CoAsS [Pca21], Ge substituting for As, 1 in 8 by r²SCAN+rVV10 => calculated largest energy gap near the Fermi level 0.905 eV, calculated energy gap between occupied and unoccupied states 0.000 eV [observed: undoped CoAsS (cobaltite, Pca21): band gap = 0.75 eV (298 K)]
Ta2Se9 [P-1, #2] by rev-vdW-DF2 => calculated largest energy gap near the Fermi level 0.495 eV, calculated energy gap between occupied and unoccupied states 0.495 eV
CdGa2SnAs4 [I-42m], Pb substituting for Sn, 1 in 5 by HSE06 => calculated largest energy gap near the Fermi level 0.460 eV, calculated energy gap between occupied and unoccupied states 0.460 eV
Fr3Cu3As2 [R-3m, #166] by ωB97X => calculated largest energy gap near the Fermi level 6.143 eV, calculated energy gap between occupied and unoccupied states 6.143 eV
YScN2 [R3m, #160], neutral V_Sc defect (site 2 of 4), 48-atom cell by PBEsol (remark: doubtful: it relaxed to a cell whose proportions differ from the given one's by over 8%) => calculated largest energy gap near the Fermi level 0.276 eV, calculated energy gap between occupied and unoccupied states 0.000 eV
HfI4 [P2/c, #13] by r²SCAN+D3(BJ)-ATM => calculated largest energy gap near the Fermi level 2.438 eV, calculated energy gap between occupied and unoccupied states 2.438 eV
CaOBr, Cl_Br defect in a sheet, 1 in 8 by HISS => calculated largest energy gap near the Fermi level 5.652 eV, calculated energy gap between occupied and unoccupied states 5.652 eV
scheelite ScVO4, neutral v_O defect, 24-atom cell by r2SCAN => calculated largest energy gap near the Fermi level 1.369 eV, calculated energy gap between occupied and unoccupied states 0.555 eV [observed: undoped ScVO4 (I41/amd): optical gap = 3.49 eV (77 K, lowest band of the luminescence excitation spectrum)]
CdZn3Se2Te2 [Amm2, #38] by HSE06 => calculated largest energy gap near the Fermi level 1.569 eV, calculated energy gap between occupied and unoccupied states 1.569 eV
Ag2SnGeBr6 [R3, #146], neutral H_i defect, 40-atom cell by BLYP => calculated largest energy gap near the Fermi level 2.052 eV, calculated energy gap between occupied and unoccupied states 0.000 eV
Al6PAs3Sb2 [Pm], neutral P-on-As antisite (site 1 of 3), 24-atom cell by Hartree-Fock => calculated largest energy gap near the Fermi level 6.710 eV, calculated energy gap between occupied and unoccupied states 6.710 eV
Ga7Te10 [R32, #155], Li_Te defect (site 3 of 5), 1 in 20 by r2SCAN => calculated largest energy gap near the Fermi level 0.784 eV, calculated energy gap between occupied and unoccupied states 0.000 eV